Task: estimate the MACE-MPA-0 (machine-learned potential) result for CdHfSi$_{2}$O$_{7}$ in C2 (remark: without LO-TO splitting).
Answer: top optical phonon 1002 cm-1

Q: What does SevenNet-l3i5 (machine-learned potential) give for KLaHf$_{2}$O$_{6}$ in Amm2 (remark: without LO-TO splitting)?
A: The top optical phonon is 741 cm-1.

Q: What does SevenNet-0+D3(BJ) (machine-learned potential) give for Cs4BiTaF12 in P-3m1 (remark: without LO-TO splitting)?
A: The top optical phonon is 653 cm-1.

Task: estimate the PBE+D4 result for NaH in Fm-3m (remark: without LO-TO splitting).
Answer: top optical phonon 530 cm-1
Experimentally, NaH (Fm-3m) has a highest zone-centre phonon of 500.3 cm⁻¹ (powder, zone-centre TO phonon).

Q: What does SevenNet-0 (machine-learned potential) give for Ba$_{2}$TiTaO$_{6}$ in P4/mmm (remark: without LO-TO splitting)?
A: The top optical phonon is 472 cm-1.

Task: estimate the DFT-PBE result for ordered HgSe$_{0.25}$Te$_{0.75}$ in P3m1 (remark: without LO-TO splitting).
Answer: top optical phonon 148 cm-1

Task: estimate the PBEsol+D3(BJ) result for zinc-blende gallium antimonide (remark: without LO-TO splitting).
Answer: top optical phonon 232 cm-1
When it is measured, the highest zone-centre phonon is 226 cm⁻¹ (by Raman scattering, on a bulk sample).

Q: What does EAM (force field) give for tetrataenite (NiFe) (+0.8% uniaxial deformation along [001]) (remark: without LO-TO splitting)?
A: The top optical phonon is 294 cm-1.

Q: What does DFT-PBEsol give for PtAu in P-6m2 (under biaxial strain of +0.75% in the (0001) plane) (remark: without LO-TO splitting)?
A: The top optical phonon is 167 cm-1.

Q: What does SevenNet-0 (machine-learned potential) give for PtPdCo$_{2}$ in C2/m (remark: without LO-TO splitting)?
A: The top optical phonon is 204 cm-1.

Task: estimate the DFT-PBE result for SnSi5 in P3m1 (remark: without LO-TO splitting).
Answer: top optical phonon 477 cm-1

Q: What does PET-OMat-S+D3(BJ) (machine-learned potential) give for In2TeSe in R3m (remark: without LO-TO splitting)?
A: The top optical phonon is 208 cm-1.

Task: estimate the DFT (r2SCAN) result for disilicon dinitride oxide (Si$_{2}$N$_{2}$O) in Cmc2$_{1}$ (under biaxial strain of -2% in the (010) plane) (remark: without LO-TO splitting).
Answer: top optical phonon 1108 cm-1

Q: What does PET-OMAD-S (machine-learned potential) give for AlB2-type yttrium disilicide (under biaxial strain of +1% in the (0001) plane) (remark: without LO-TO splitting)?
A: The top optical phonon is 395 cm-1.

Task: estimate the PET-MAD-S 1.6+D3(BJ) (machine-learned potential) result for trigonal tellurium (under biaxial strain of +0.75% in the (11-20) plane) (remark: without LO-TO splitting).
Answer: top optical phonon 136 cm-1
In the lab, unstrained Te (hexagonal (trigonal) tellurium, P3121) shows a highest zone-centre phonon of 141.1 cm⁻¹ (Raman).

Task: estimate the rVV10 result for a sheet of GeSb2S2Te2 (-1.6% biaxial strain in its plane) (remark: without LO-TO splitting).
Answer: top optical phonon 242 cm-1

Q: What does MACE-MPA-0 (machine-learned potential) give for FeCo$_{2}$Ni$_{4}$Ag in Pmm2 (remark: without LO-TO splitting)?
A: The top optical phonon is 248 cm-1.

Task: estimate the DFT-PBEsol result for ordered PbSe$_{0.5}$Te$_{0.5}$ in P-4m2 (remark: without LO-TO splitting).
Answer: top optical phonon 121 cm-1

Q: What does DFT (r2SCAN) give for rock-salt indium(III) nitride (remark: without LO-TO splitting)?
A: The top optical phonon is 284 cm-1.
Experiment gives InN (F-43m) a highest zone-centre phonon of 457 cm⁻¹ (film, Raman scattering).

Q: What does DFT-PBEsol give for wurtzite gallium(III) phosphide in P6$_{3}$mc (remark: without LO-TO splitting)?
A: The top optical phonon is 370 cm-1.
When GaP (F-43m) is measured, the highest zone-centre phonon is 364.8 cm⁻¹ (far-infrared ellipsometry).

Q: What does DFT-PBEsol give for ordered Ta$_{0.5}$Nb$_{0.5}$N in P-6m2 (remark: without LO-TO splitting)?
A: The top optical phonon is 663 cm-1.

Q: What does MACE-MPA-0 (machine-learned potential) give for Y$_{2}$Si$_{3}$O$_{9}$ in P6$_{3}$/mcm (remark: without LO-TO splitting)?
A: The top optical phonon is 1036 cm-1.

Task: estimate the PET-OMat-S (machine-learned potential) result for HfVN$_{2}$ in P4/mmm (remark: not the ground state; without LO-TO splitting).
Answer: top optical phonon 535 cm-1

Task: estimate the MACE-MPA-0 (machine-learned potential) result for YGaAl$_{2}$N$_{4}$ in P3m1 (lattice parameters set to ScGaAl$_{2}$N$_{4}$ values) (remark: without LO-TO splitting).
Answer: top optical phonon 799 cm-1

Task: estimate the DFT-PBE result for titanium monosilicide (TiSi) in Cmmm (-1.6% uniaxial deformation along [001]) (remark: without LO-TO splitting).
Answer: top optical phonon 363 cm-1

Task: estimate the PET-OMat-S (machine-learned potential) result for SnOS in P4/nmm (remark: without LO-TO splitting).
Answer: top optical phonon 590 cm-1

Q: What does PET-OMat-S (machine-learned potential) give for an isolated sheet of tungsten disulphide (WS$_{2}$) (-0.8% in-plane biaxial strain) (remark: without LO-TO splitting)?
A: The top optical phonon is 429 cm-1.

Task: estimate the PET-OMAD-S+D3(BJ) (machine-learned potential) result for ordered Hf$_{0.5}$Zr$_{0.5}$Se$_{2}$ in P-3m1 (+2% (0001) biaxial strain, out-of-plane dimension fixed) (remark: without LO-TO splitting).
Answer: top optical phonon 260 cm-1

Q: What does DFT-PBEsol give for SiGe in R3m (remark: without LO-TO splitting)?
A: The top optical phonon is 462 cm-1.
When Si0.5Ge0.5 (diamond-type random alloy, Fd-3m) is measured, the highest zone-centre phonon is 490 cm⁻¹ (film, 300 K, Raman scattering).

Task: estimate the MACE-MPA-0 (machine-learned potential) result for YScGaN3 in Imm2 (remark: without LO-TO splitting).
Answer: top optical phonon 546 cm-1

Q: What does MACE-MPA-0 (machine-learned potential) give for Pb$_{2}$GaNbO$_{6}$ in P4/mmm (remark: without LO-TO splitting)?
A: The top optical phonon is 672 cm-1.

Q: What does DFT-PBEsol give for InAlP2 in P-4m2 (+1% uniaxial strain along [001]) (remark: without LO-TO splitting)?
A: The top optical phonon is 410 cm-1.